With r²SCAN+rVV10, we obtain for palladium disulfide (PdS₂) in C2/m, No. 12 an atomic volume of 18.8 A^3/atom. Experimentally, PdS2 (Pbca) has a volume of 18.99 Å³/atom (diffraction).
Calculations on FeIr₂Pt in I-4m2, No. 119 with r2SCAN meta-GGA yield an atomic volume of 14.1 A^3/atom.
Calculations on Co₃Ga in Immm, No. 71 with r2SCAN meta-GGA yield an atomic volume of 11.5 A^3/atom.
Calculations on Na2PbRh2O6 in C2/m with r2SCAN meta-GGA yield an atomic volume of 12.8 A^3/atom.
Calculations on Au₂BaGeSe₂Te₂ in C2, No. 5 with r²SCAN+rVV10 yield an atomic volume of 30.2 A^3/atom.
With r²SCAN+rVV10, we obtain for K2TcBr4Cl2 in C2/m an atomic volume of 28.6 A^3/atom.
With r2SCAN meta-GGA, we obtain for GaO₆PtTa in P4₂nm, No. 102 an atomic volume of 10.9 A^3/atom.
With r2SCAN meta-GGA, we obtain for Fe₂Ga₉La in P6/mmm, No. 191 an atomic volume of 17.2 A^3/atom.